Computed values

silver subfluoride (Ag2F) by GGA-PBE → calculated bandgap 0.00 eV; vs experiment: band gap = 0 eV (hexagonal, a metal, no gap)
trigonal MnFeTe2(10-10) surface (space group P-3m1, trigonal), 14.1 Å film by LDA → calculated bandgap 0.00 eV
hexagonal Cs2YAsSe (space group P-6m2, hexagonal) by LDA → calculated bandgap 0.00 eV
Ga3As2P (space group I-4m2), (100) surface, 8.0 Å film by r2SCAN+rVV10 → calculated bandgap 1.27 eV
AlGaO3 (space group R3c) by PBEsol+D3(BJ) → calculated bandgap 3.93 eV; vs experiment: AlGaO3 (alloy, R-3c): band gap = 6.45 eV (film, XPS energy-loss onset)
PbGeSSe (space group Pmn21), (100) surface, 6.1 Å film by HSE → calculated bandgap 0.82 eV
tetragonal WO3 (space group P4/ncc) by HSE → calculated bandgap 2.35 eV; vs experiment: WO3 (P21/c): band gap = 2.6 eV
monoclinic Li3GaAl2O6(100) surface (space group C2/m, monoclinic), 8.7 Å film by PBE0@PBE → calculated bandgap 4.88 eV
rhombohedral perovskite lanthanum gallate by GGA-PBEsol → calculated bandgap 3.70 eV; vs experiment: LaGaO3 (orthorhombic perovskite, Pnma): band gap = 4.4 eV
ZrO2 (space group P42/nmc) by PBE0 → calculated bandgap 6.49 eV; vs experiment: band gap = 5.8 eV (tetragonal)
orthorhombic Sc3Al2N5(010) surface (space group Immm, orthorhombic), 8.8 Å film by WC → calculated bandgap 0.73 eV
CdTe (cadmium telluride), (110) thin film, about 14 Å thick, with S for the outermost Te by HSE06@PBE → calculated bandgap 1.54 eV
hexagonal Zn2SSe(10-10) surface (space group P6_3mc, hexagonal), 13.4 Å film by PBE0@PBE → calculated bandgap 3.40 eV
zinc-blende SiGe (space group F-43m), (110) surface, 13.9 Å film, hydrogen-capped by r2SCANh → calculated bandgap 1.64 eV; vs experiment: Si0.5Ge0.5 (alloy, amorphous): optical gap = 1.43 eV (film, hydrogenated a-Si,Ge:H, about 50 at.% Ge, magnetron sputtered, Tauc plot)
orthorhombic PbGe3 (space group Cmcm, orthorhombic) by r²SCAN → calculated bandgap 0.00 eV
monoclinic Pb2SnS3 (space group P2_1/m, monoclinic) by HSE06@PBE → calculated bandgap 0.55 eV